Computed values

Within DFT-HSE06, ZrTi$_{3}$Pt$_{4}$Pd$_{8}$ (I4/mmm) is found to have a cell volume per atom of 15 A^3/atom.
Bi$_{6}$Se$_{4}$S$_{2}$Te$_{3}$ (Cm) was studied in r²SCAN+D3(BJ), where its cell volume per atom equals 30 A^3/atom.
Ti2AgAu3 (Imma) was studied in PET-OMat-S (machine-learned potential), where its cell volume per atom equals 17 A^3/atom.
Ba$_{2}$TiNbO$_{6}$ (P4/mmm) was studied in DFT-r2SCAN, where its cell volume per atom equals 13 A^3/atom.
Within MEAM (force field), Co$_{2}$Cu$_{5}$ (R$\bar{3}$m) is found to have a cell volume per atom of 12 A^3/atom.
MgHf$_{4}$Zr$_{5}$ (P4/mmm) was studied in MACE-MPA-0 (machine-learned potential), where its cell volume per atom equals 23 A^3/atom.
Within vdW-DF-cx, Sb$_{2}$SSe$_{2}$ (Cm) is found to have a cell volume per atom of 26 A^3/atom.
Co$_{2}$PtPd (P4/mmm) was studied in EAM (force field), where its cell volume per atom equals 13 A^3/atom.
pyrite-type RuS2 (Pa-3) was studied in DFT-PBEsol, where its cell volume per atom equals 14 A^3/atom. Experiment gives it a volume of 14.72 Å³/atom (diffraction).
BaMoW2Se3 (P21/m) was studied in DFT-r2SCAN, where its cell volume per atom equals 23 A^3/atom.
Within GFN1-xTB (tight binding), NbW$_{2}$SSe$_{5}$ (Cm) is found to have a cell volume per atom of 18 A^3/atom.
Within DFT-r2SCAN, AgCu$_{2}$ (I4/mmm) is found to have a cell volume per atom of 13 A^3/atom.